formula  symmetry  case  theory  remark  result  experiment
YPt₂Ge₂  I4/mmm, No. 139  -  PBEsol  -  volume 18.1 Å^3/atom  -
NiCo₆Al  P4/mmm, No. 123  -  MACE-MPA-0 (machine-learned potential)  -  bulk modulus B 187 GPa  -
Ba₂CuO₂F₂  I4/mmm, No. 139  at 2 GPa  WC  -  calculated VBM–CBM gap 0.00 eV  -
V₂Sn₃S₆Se₄  P3m1, No. 156  +3% uniaxial strain along [11-20], other dimensions held  rev-vdW-DF2  doubtful: the cells may differ in a second way, such as a distortion that only some of them made, so their differences needn't come from the stated change  density of states within about 0.4 eV of the Fermi energy 0.428 states/eV per atom  -
Bi₁₂HfO₂₀  I23, No. 197  +3.6% biaxial strain in the (001) plane, other dimensions held  PBEsol  -  calculated VBM–CBM gap 2.25 eV  -
Cr4AlN3  P63/mmc  -  PBEsol+DMFT  -  calculated VBM–CBM gap 0.00 eV  -
C₁₀H₁₀Br₆IN₂P  C2/m, No. 12  at 3 GPa  HSE06+D3  -  calculated smallest valence-to-conduction band gap at the same k-point 1.435 eV  -
cristobalite-type germanium(IV) oxide  P4₁2₁2, No. 92  -0.8% uniaxial strain along [110]  MACE-MPA-0 (machine-learned potential)  -  volume 16.0 Å^3/atom  unstrained GeO2 (P42/mnm): volume 9.23 Å³/atom (diffraction)
In3AlN2As2  Pmm2  -  r2SCAN  -  volumetric mass density 5.781 g/cc; average nearest-neighbor distance 2.218 Å; lattice constant a 3.709 Å; b lattice parameter 7.817 Å; unit-cell edge length c 5.442 Å; mean distance d_avg of the 4 nearest atoms from the As site 2.526 Å  -
Fe₂Si (diiron silicide)  P3̄m1, No. 164  -0.8% uniaxial strain along [0001]  OFR2  -  magnetic moment per atom 0.67 Bohr magnetons per atom  -
WCu₈  I4/mmm, No. 139  -  PBEsol  -  lowest optical-branch frequency at the BZ center (negative for an imaginary mode) -62.83 cm⁻¹  -
MgSiSbAs  I2₁2₁2₁, No. 24  -  PET-MAD-S 1.6 (machine-learned potential)  -  bulk modulus B 52 GPa  -